| formula | symmetry | system | method | remark | result | experiment |
|---|---|---|---|---|---|---|
| Pt4In | - | (100) film, roughly 9 Å in thickness, a {310} face of the cubic parent, outermost platinum substituted with iridium | HSE06 | - | average DOS within approximately ±0.2 eV of the Fermi level 0.633 states/eV per atom | - |
| WIr2In(110) | P4/mmm | 8.1-Å-thick slab | HSE06 | - | electron work function 4.65 eV | - |
| GaAlAsSb | Pmc21 | (010) surface, 14.4 Å film | WC | doubtful: it includes the strain energy of another functional's geometry | surface energy γ 0.52 J/m2 | - |
| WTi2VC4 | R-3m | Zr substituting for W, 1 in 4 | r2SCAN-L | - | average DOS within approximately ±0.4 eV of the Fermi level 0.383 states/eV per atom | - |
| Sc2IrAg | Fm-3m | - | MGGAC | - | average DOS within approximately ±0.4 eV of the Fermi level 0.569 states/eV per atom | - |
| NbIrCuAl | F-43m | In_Al, substitution level 1/8 | r²SCAN | - | substitution energy 1.16 eV | - |
| Ag2La4HgSn | Pmmm | - | HISS | - | atomic volume 29.5 Å³ per atom | - |
| YPdNiIn | - | (110) film, thickness of about 9 Å, with substitution of the outermost In by Pb | TASK | - | calculated band gap 0.00 eV | - |
| Ba2Mg4Sn3Ge | P-4m2 | - | HSE06 | - | average DOS within approximately ±0.4 eV of the Fermi level 0.233 states/eV per atom | - |
| Ag2Ga | P2/m | - | PBEsol | - | average DOS within approximately ±0.4 eV of the Fermi level 0.306 states/eV per atom | - |
| MoMnAs(110) | F-43m | 9.9-Å-thick slab | r²SCAN | doubtful | mean nearest-neighbour distance 2.409 Å; film thickness t from the outermost nuclear positions 8.192 Å; shortest interatomic distance 2.318 Å | - |
| GaAl4P4As | Cm | - | PBEsol | - | E_form -0.51 eV atom⁻¹ | - |
| BaZrO3(10-10) | R-3c | 6.8-Å-thick slab | r²SCAN | - | surface energy γ 1.36 J/m2 | - |
| NbWMoS6 | P3m1 | Se substituting for S (site 1 of 6), 1 in 24 | HSE06+D3(BJ) | doubtful: the cell isn't fully relaxed | average DOS within approximately ±0.4 eV of the Fermi level 0.203 states/eV per atom | - |
| AgCu2I4 | P-42m | - | r2SCAN-L | - | average DOS within approximately ±0.4 eV of the Fermi level 0.831 states/eV per atom | - |
| In3Ga2Al3P8 | Cm | - | PBEsol | doubtful: it relaxed to a cell whose proportions differ from the given one's by over 8% | calculated widest gap in the density of states around E_F 1.298 eV; calculated electronic gap between occupied and empty levels 1.298 eV | - |
| IrPd2Sn4(10-11) | R-3m | 10.8-Å-thick slab | HSE12 | - | average DOS within approximately ±0.2 eV of the Fermi level 0.379 states/eV per atom | - |
| Ru8Si3Ge | Pm | - | BEEF-vdW | - | calculated band gap 0.00 eV | - |
| BaNi3(11-20) | R-3m | 6.1-Å-thick slab | HISS | - | average DOS within approximately ±0.2 eV of the Fermi level 0.231 states/eV per atom; spin polarisation in the vicinity of the Fermi level 43.49 %; highest spin moment of any atom 0.982 μ_B | - |
| Ba5Sb4 | P21/c | Bi_Sb (7-fold site), substitution level 1/16 | HSE06 | - | substitution energy 0.31 eV | - |
| GaS | R-3m | Ru_S, substitution level 1/14 | HSE06 | doubtful | calculated widest gap in the density of states around E_F 1.187 eV | GaS (3-layer polytype, R-3m): band gap 2.55 eV (film, room-temperature photoluminescence) |
| TiTa2W8 | C2/m | - | LDA | - | average DOS within approximately ±0.4 eV of the Fermi level 0.538 states/eV per atom | - |
| Y2NiZn | - | (110) film, approximately 10 Å thick | PBEsol | - | length of lattice vector a 4.833 Å; b 6.892 Å; mean nearest-neighbour distance 2.750 Å; vertical distance between the top and bottom atoms 7.380 Å | - |
| La2Pt3PdSn2(11-20) | P3m1 | 9.2-Å-thick slab | PBEsol | - | surface energy γ 1.15 J/m2 | - |